Benchmark for Ce3Si2S8Cl (C2/c)

### Volume
| source | value | notes |
|---|---|---|
| r2SCAN meta-GGA | 23.77 Å³/atom | calculated |
| expt. | 23.45 Å³/atom | diffraction |
| expt. | 23.35 Å³/atom | diffraction |

### Band gap
| source | value | notes |
|---|---|---|
| HSE06 hybrid DFT | 3.76 eV | calculated |
| r2SCAN meta-GGA | 0.98 eV | calculated |
| expt. | 2.77 eV | monoclinic |

### Density
| source | value | notes |
|---|---|---|
| r2SCAN meta-GGA | 3.83 g/cm³ | calculated |
| expt. | 3.904 g/cm³ | monoclinic, single crystal, X-ray density |